1. Ga2Al2SbAs3 (R3m), +4.5% biaxial strain in the (11-20) plane: DFT (PBEsol) atomic volume 25.9 Å3/atom
2. sulvanite-type Cu₃NbS₄, +1% strain applied along the [001] axis: MACE-MPA-0 (machine-learned potential) atomic volume 21.5 Å3/atom [observed: unstrained Cu3NbS4 (P-43m): volume 20.80 Å³/atom (294 K, diffraction)]
3. B2 HfRu: DFT (PBE) atomic volume 17.1 Å3/atom [observed: volume 16.77 Å³/atom (diffraction)]
4. ordered Hf₀.₅Ti₀.₅Ge (Cmmm, No. 65): DFT-LDA atomic volume 16.6 Å3/atom
5. CsCl-type CoSi (Pm-3m): DFT (PBEsol) atomic volume 10.4 Å3/atom
6. PbSnO3 (Amm2): SevenNet-l3i5 (machine-learned potential) atomic volume 14.4 Å3/atom [observed: PbSnO3 (Fd-3m): volume 15.39 Å³/atom (diffraction)]
7. Ba3Ti2SnO9 (P4/mmm): rigid-ion Morse (force field) atomic volume 13.2 Å3/atom
8. LiNbS₃ (R3c, No. 161): DFT (PBE) atomic volume 19.7 Å3/atom
9. In4SbAs3 (P-43m): GFN1-xTB (tight binding) atomic volume 29.7 Å3/atom
10. Cd₅BeSe₆ (P3̄m1, No. 164): PET-OMAD-S (machine-learned potential) atomic volume 21.0 Å3/atom
11. SnPbZr₂O₆ (Pmm2, No. 25), +0.75% strain applied along the [010] axis: DFT (PBE) atomic volume 14.9 Å3/atom
12. Fe₂Co₃Pt₃ (P4mm, No. 99), -0.5% strain applied along the [100] axis: EAM (force field) atomic volume 12.4 Å3/atom
13. TaAlN (P4/nmm, No. 129): DFT (PBE) atomic volume 13.4 Å3/atom
14. rocksalt AlN, (110) biaxial strain, ε = -1.5%: CHGNet 0.3.0 (machine-learned potential) atomic volume 8.2 Å3/atom [observed: unstrained AlN (P63mc): volume 10.43 Å³/atom (diffraction)]
15. zincblende BeO, (111) biaxial strain, ε = +1.6%: WC atomic volume 7.1 Å3/atom [observed: unstrained BeO (P63mc): volume 6.90 Å³/atom (diffraction)]
16. CoPd (P6̄m2, No. 187): DFT (PBE) atomic volume 13.5 Å3/atom
17. ordered Sn₀.₂₅Si₀.₇₅ (P3m1, No. 156), +1.6% strain applied along the [112̄0] axis: GFN1-xTB (tight binding) atomic volume 24.3 Å3/atom
18. PtLiSi (F-43m), +3% biaxial strain in the (001) plane: DFT (PBEsol) atomic volume 15.5 Å3/atom
19. cubic SrTiO₃: rSCAN atomic volume 12.0 Å3/atom [observed: volume 11.91 Å³/atom (diffraction)]
20. wurtzite MgTe (P63mc), +2% biaxial strain in the (0001) plane: DFT (PBE) atomic volume 35.3 Å3/atom [observed: unstrained MgTe (P63mc): volume 32.42 Å³/atom (diffraction)]
21. Fe₅Ni (Cmmm, No. 65), (001) biaxial strain, ε = +0.75%: EAM (force field) atomic volume 11.4 Å3/atom
22. 2H-BaMnO₃ (P6₃/mmc, No. 194), (0001) biaxial strain, ε = -1.5%: DFT (PBEsol) atomic volume 13.2 Å3/atom [observed: unstrained BaMnO3 (P63/mmc): volume 13.54 Å³/atom (diffraction)]
23. hexagonal La₂O₃, (112̄0) biaxial strain, ε = -1.5%: DFT (PBEsol) atomic volume 15.7 Å3/atom [observed: unstrained La2O3 (Ia-3): volume 18.62 Å³/atom (diffraction)]
24. Sr3ZrHfTiO9 (Amm2), at 5 GPa: DFT-LDA atomic volume 12.6 Å3/atom